Calculated properties

Q: What does DFT-r2SCAN give for MgNi2O4 in Imma?
A: The volume per atom is 9.8 Å3/atom.

Task: estimate the DFT-r2SCAN result for Ba2Be2HfO6 in #71.
Answer: volume per atom 12.4 Å3/atom

Task: estimate the DFT-PBE result for Cs2LiAlSb2 in #72.
Answer: volume per atom 36.0 Å3/atom

Task: estimate the DFT-r2SCAN result for Li2MnFe2O5 in #1.
Answer: magnetization M 0.00 μ_B/atom

Q: What does DFT-r2SCAN give for SrCu5Sb3 in #63?
A: The magnetization M is 0.00 μ_B/atom.

Task: estimate the DFT-PBE result for UPd2Si2 in I4/mmm.
Answer: highest magnetic moment on any atom 1.97 μ_B, μ_0M_s 0.00 T, absolute spin polarisation at the Fermi level 0.0 % and energetic preference for ferromagnetism over the lowest-lying alternative ordering -31 meV per magnetic atom
As measured, it has an ordered moment of 2 μB (ThCr2Si2 type, for U).

Task: estimate the r2SCAN+U result for CsCuVF6 in #15.
Answer: maximum altermagnetic spin splitting 0.31 eV, average altermagnetic spin splitting 0.042 eV and stabilization energy of the best altermagnetic state over the best non-altermagnetic state 3.4 meV per magnetic atom

Task: estimate the r2SCAN+D4 result for CN4S3 in P1.
Answer: magnetization M 0.00 μ_B/atom

Task: estimate the r2SCAN0 result for LiYF4 in #63.
Answer: calculated energy gap 11.05 eV
In experiments on LiYF4 (scheelite, I41/a), the band gap is 10.3 eV (single crystal).

Task: estimate the an optimally tuned hybrid with spin-orbit coupling result for SrAg2SiS4 in #23.
Answer: calculated energy gap 2.21 eV
Experiment gives SrAg2SiS4 (tetragonal Ag2BaGeS4 type, I-42m) a band gap of 2.08 eV (powder, diffuse reflectance).

Task: estimate the DFT-PBE result for TiWB3 in Cmcm.
Answer: volume per atom 9.3 Å3/atom

Task: estimate the DFT-r2SCAN result for Li3NbS4 in #121.
Answer: mass density 2.31 g cm⁻³, energy relative to the most stable decomposition products 18 meV atom⁻¹ and crystal binding energy relative to isolated atoms 4.21 eV per atom
In the lab, Li3NbS4 (rock salt) shows a density of 2.92 g/cm³ (powder, mechanochemically prepared, may contain amorphous phase, gas pycnometry).

Q: What does r2SCAN+U give for γ-Ti3O5 in #15?
A: The mass density is 4.26 g cm⁻³.
As measured, Ti3O5 (C2/c) has a density of 4.35 g/cm³ (γ, monoclinic, X-ray density).

Q: What does DFT-r2SCAN give for NaGaTi2O6 in Amm2 (no spin)?
A: The volume per atom is 12.1 Å3/atom.

Q: What does DFT-r2SCAN give for LiCaMgSiN3 in #12?
A: The mass density is 2.90 g cm⁻³, the energy relative to the most stable decomposition products is 3 meV atom⁻¹ and the crystal binding energy relative to isolated atoms is 4.69 eV per atom.

Task: estimate the r2SCAN+U result for Li5Mn4O10 in P1.
Answer: magnetization M 0.00 μ_B/atom

Task: estimate the DFT-PBE result for Ta4WOsB4 in P4/mnc.
Answer: mass density 15.63 g cm⁻³, energy relative to the most stable decomposition products 24 meV atom⁻¹, crystal binding energy relative to isolated atoms 8.08 eV per atom and total DOS at the Fermi energy 0.44 per eV per atom

Task: estimate the diffusion Monte Carlo on cohesion (with LDA's fixed nodes) result for SiB2O5 in #5.
Answer: DMC cohesive energy 6.58 eV per atom

Q: What does DFT-r2SCAN give for full-Heusler Fe2TiGe in #225?
A: The mass density is 8.18 g cm⁻³ and the crystal binding energy relative to isolated atoms is 4.76 eV per atom.

Task: estimate the DFT-r2SCAN result for Cu3Sb in Fm-3m.
Answer: volume per atom 14.7 Å3/atom

Q: What does r2SCAN+rVV10 give for NaHfON in #11?
A: The magnetization M is 0.00 μ_B/atom.

Task: estimate the PBE+D3 result for Si5N2Te2Cl10 in #1.
Answer: formation enthalpy -1.03 eV per atom

Task: estimate the G0W0@HSE06 result for Cs3Sn2HO3 in #164 (start: HSE06).
Answer: minimum direct G0W0 band gap (HSE06 starting point) 3.28 eV and G0W0 offset of the lowest direct gap above the band gap (HSE06 starting point) 0.00 eV

Q: What does r2SCAN+rVV10 give for NaNi4Sn2 in I4/mcm?
A: The magnetization M is 0.00 μ_B/atom.

Q: What does DFT-r2SCAN give for EuClF in Pnma?
A: The calculated smallest valence-to-conduction band separation at the same k-point is 1.30 eV.

Q: What does DFT-r2SCAN give for CeCdF6 in #11 (spin-paired calculation)?
A: The mass density is 5.97 g cm⁻³ and the crystal binding energy relative to isolated atoms is 4.72 eV per atom.

Task: estimate the DFT-HSE06 result for Na2BaW2O8 in P-3.
Answer: calculated energy gap 6.37 eV

Task: estimate the DFT-r2SCAN result for Co4Fe5Ge3O16 in #8.
Answer: highest magnetic moment on any atom 3.62 μ_B, μ_0M_s 0.00 T and energetic preference for ferromagnetism over the lowest-lying alternative ordering -84 meV per magnetic atom

Q: What does r2SCAN+U give for KFeO2 in #227?
A: The magnetization M is 0.00 μ_B/atom.

Q: What does r2SCAN+rVV10 give for CsRb2Cl3 in #139?
A: The calculated energy gap is 5.35 eV.

Q: What does DFT-r2SCAN give for hcp Sr?
A: The calculated energy gap is 0.00 eV.
In experiments on Sr (fcc, Fm-3m), the band gap is 0 eV (a metal, no gap).

Q: What does DFT-HSE06 give for Cs2Tl4SbF9 in #8?
A: The calculated energy gap is 4.10 eV.